crystal, space group, case, functional, remark, result, experiment
intermetallic LaRhNiAl2, No. 129, -, r2SCAN, -, length of lattice vector a 4.296 angstrom; unit-cell parameter c 9.839 angstrom; ρ 6.481 g/cm3; ⟨dNN⟩ 2.620 angstrom; shortest interatomic distance 2.462 angstrom, -
Mo2Ga2C (molybdenum gallium carbide), No. 194, "vanadium replacing Mo, 25% V", r2SCAN+D3(BJ), -, DOS within ~0.4 eV of EF 0.441 states/eV per atom, -
intermetallic CoSn2, No. 140, "Al replacing Co (Al(Co)), 1 in 8", LDA, doubtful: it includes the strain energy of another functional's geometry, ΔE_sub 0.9 eV, -
Sr2Sb2Te, No. 139, -, SevenNet-l3i5 (machine-learned potential), -, formation energy from the elements -1.0 eV atom⁻¹, -
Hf6CN, No. 149, -, PBEsol, -, calculated band-gap energy 0.0 eV, -
Rb2CdO2, Pbcn, -, r2SCAN, -, length of lattice vector a 10.61 angstrom; b lattice parameter 6.394 angstrom; unit-cell parameter c 6.294 angstrom; ρ 4.906 g/cm3; ⟨dNN⟩ 2.434 angstrom; shortest interatomic distance 2.202 angstrom, "a = 10.45 Å (X-ray diffraction, on the paper's own axes)"
Ba3SiS5, No. 215, -, r2SCAN, doubtful, direction-averaged hole mass mh (harmonic mean) 1.046 mₑ, -
intermetallic SrAu2ZnSn, No. 119, "(100) face, 8.8 Å film", r2SCAN+SOC, -, work function φ 3.9 eV, -